Simulation summary

the (100) Cd4FeOSe4 surface (space group No. 82) (13.6 Å thin film) was studied in r2SCAN+rVV10, where its magnetization M equals 0.40 Bohr magnetons per atom.
FeMnNi2 (space group No. 47) was studied in r²SCAN (remark: not the ground state), where its magnetization M equals 1.87 Bohr magnetons per atom.
Within PBEsol, CoNi3Si4Y2 (space group No. 115) is found to have a magnetization M of 0.03 Bohr magnetons per atom.
Within rVV10, a sheet of VCl3 (space group P-31m) (1 layer) is found to have a magnetization M of 0.50 Bohr magnetons per atom.
When CoGaMn2 (F-43m) is measured, the net moment is 0.512 μB/atom (at 2 K, by magnetometry, on a single crystal). Hg2CuTi-type CoGaMn2 was studied in PBEsol (remark: doubtful), where its magnetization M equals 0.51 Bohr magnetons per atom.
Within r²SCAN, Ti4Fe2As3 (space group Amm2) is found to have a magnetization M of 0.45 Bohr magnetons per atom.
Within r²SCAN, the (10-11) Co3Ge2 surface (space group No. 166) (8.3 Å thin film) is found to have a magnetization M of 0.76 Bohr magnetons per atom.
Within HISS, the (010) surface of AgNi2GaF8 (space group Cmmm) (10.1 Å film) is found to have a magnetization M of 0.33 Bohr magnetons per atom.